Calculations on BAsO₃ (P2₁2₁2₁) with r²SCAN yield a net magnetization of 0.00 Bohr magnetons per atom.
Calculations on iridium gallium boride (Ir₆Ga₂B) (I4/m) with r2SCAN+rVV10, with independent particles yield a film k at 193 nm of 2.04, a refractive index n of the film at 193 nm of 1.85 and a layer thickness d (OD = 3, λ = 193 nm) of 52 nm.
Calculations on copper gold tantalum selenide (CuAu₂TaSe₄) (P4̄2m) with r²SCAN yield a heat of formation of -0.45 eV per atom.
With optB86b-vdW, we obtain for GeSe (Pmc21) a net magnetization of 0.00 Bohr magnetons per atom.
With r2SCAN+U, we obtain for tetragonal WBaO₄ an incompressibility of 63 GPa. In experiments on it, the bulk modulus is 57 GPa (scheelite, powder x-ray diffraction under pressure).
Calculations on Ga₂La₂PbBaO₈ (P2/m) with r²SCAN yield a net magnetization of 0.00 Bohr magnetons per atom.
With r²SCAN, we obtain for alpha-Ga₄GeO₈ (C2/m) a mean atomic volume of 10.8 A^3/atom. Measurements on it find a volume of 10.84 Å³/atom (diffraction).
Calculations on MoP (P-6m2) (spin-orbit: if heavy) with phonons alone in r2SCAN, at 300 K yield a resistivity due to electron-phonon scattering at 300 K of 11.12 μΩ cm and a r2SCAN electron mean free path at 300 K, including any spin-orbit correction of 10.7 nm.
With r²SCAN, we obtain for Mg5Hf7Zr2N14 (C2/m) a smallest eigenvalue of the plasma frequency tensor of 3.94 eV, an intermediate-to-maximum principal plasma frequency ratio of 0.98, a flat-surface absorptance averaged over the solar spectrum of 52 %, a visible light transmission (VLT) at 200 nm film thickness of 17 %, a negative of the ratio of the real to the imaginary part of the permittivity at 555 nm of 0.00 and a reflectance (555 nm) of 6 %.
Calculations on Be₂Li₄As₂S (P3̄m1) with HSE06+D3 yield a theoretical minimum direct band gap of 3.31 eV, a theoretical electronic band gap Eg with SOC included of 1.47 eV, a ρ_calc of 3.04 g/cm³ and a decomposition energy (negative if stable) of 44 meV per atom.
With r²SCAN, we obtain for the (102) surface of Pd₅AgHg₂ intermetallic (P4/mmm) a γ_surf of 1.31 J m-2.
With r2SCAN+rVV10, we obtain for BiGeSbO₅ (Cc) an incompressibility of 79 GPa.
With r2SCAN+U, we obtain for La2Cu2O5 (C2/c) a net magnetization of 0.00 Bohr magnetons per atom.
Calculations on ScSbTe₃ (C2/c) with r2SCAN+rVV10 yield a mean atomic volume of 33.0 A^3/atom.
With r2SCAN's bands fitted to HSE06's (with spin-orbit coupling), we obtain for As2S3 (Pnma) (temperature: 600, bands: hse06, doping: 21) a bandgap of the input band structure (HSE06 with spin-orbit coupling, negative if the bands overlap) of 1.78 eV.
With r²SCAN, we obtain for the (112) surface of Fe₂CoRh intermetallic (Pmma) a γ_surf of 2.31 J m-2.
With r²SCAN, we obtain for Mg₂Ga intermetallic (Pnnm) a theoretical Eg of 0.00 eV.
With TASK, we obtain for cubic Sn₂K₂O₃ a theoretical smallest vertical gap minus fundamental gap at the TASK level of 0.04 eV.
With r²SCAN, we obtain for ordered Rb₀.₅K₀.₅AlO₂ (Pbca) a ρ_calc of 3.40 g/cm³, a decomposition energy (negative if stable) of 1 meV per atom and an E_coh of 5.32 eV per atom.
Calculations on Co₆Ni₉Ga intermetallic (R3̄m) with GGA-PBEsol yield an electrical resistivity due to phonon scattering at 300 K along the least resistive direction of 3.53 μΩ cm, an average transport spin polarization P (phonon scattering only) of 95 %, a magnitude of the mean phonon-limited current spin polarization of 95 % and a maximum current spin polarization in any direction (electron–phonon scattering only) of 95 %.
With r²SCAN, we obtain for strontium gallium titanium nitride (SrGa₂TiN₄) (P3₁21) a shear modulus of 81 GPa and a Young's modulus E of 207 GPa.
With r2SCANh, we obtain for ordered In₀.₁₂₅Al₀.₈₇₅N (Cm) (remark: without LO-TO splitting) a highest-frequency Γ mode without LO–TO splitting of 769 cm-1.
With r²SCAN, we obtain for tantalum tungsten carbide (TaWC₂) (P6̄m2) (remark: the magnetic order is undecided) a net magnetization of 0.10 Bohr magnetons per atom.
With r2SCAN, for the best-conducting or the mean polarisation, we obtain for Li₁₆Cu₅Al₁₁ intermetallic (F4̄3m) a lowest plasmon energy for the most conductive or the average polarisation of 2.17 eV.